La2TeI4 (C2/m); r2SCAN+rVV10; volume per atom 37.5 Å3/atom
LaThPS3 (Pc); r2SCAN; volume per atom 23.0 Å3/atom
Mn6GaGe (I-4m2); r2SCAN; volume per atom 13.9 Å3/atom
AlF3 (P42/mnm); PBEsol; volume per atom 10.5 Å3/atom [measured: AlF3 (R-3c): volume = 10.90 Å³/atom (diffraction)]
ScHf3Ni2 (Fmm2); PBE; volume per atom 18.2 Å3/atom
ordered LiIn0.5Ga0.5Te2 (I-42m); HSEsol; volume per atom 30.2 Å3/atom
Li2BC3 (Fmmm); PBE; volume per atom 7.2 Å3/atom
BaSmFe2O5 (P4/mmm); HSE06; volume per atom 13.0 Å3/atom
Mn2AsF (P-6m2); r2SCAN; volume per atom 16.7 Å3/atom
RbBeP (Pmn2_1); r2SCAN+rVV10; volume per atom 22.5 Å3/atom
Ag2MgO3 (I-4m2); r2SCAN; volume per atom 13.7 Å3/atom
Cs2NaGaBi2 (Ibam); PBE; volume per atom 41.3 Å3/atom
PdO2 (Pnnm); PBE; volume per atom 10.8 Å3/atom
Mg3PdP2 (I-42d); r2SCAN; volume per atom 18.1 Å3/atom
ordered Na0.5Li0.5AlTe2 (I-4); HSEsol; volume per atom 31.4 Å3/atom
RbSmSe2 (R-3m); r2SCAN+rVV10; volume per atom 31.5 Å3/atom [measured: volume = 31.26 Å³/atom (153 K, diffraction)]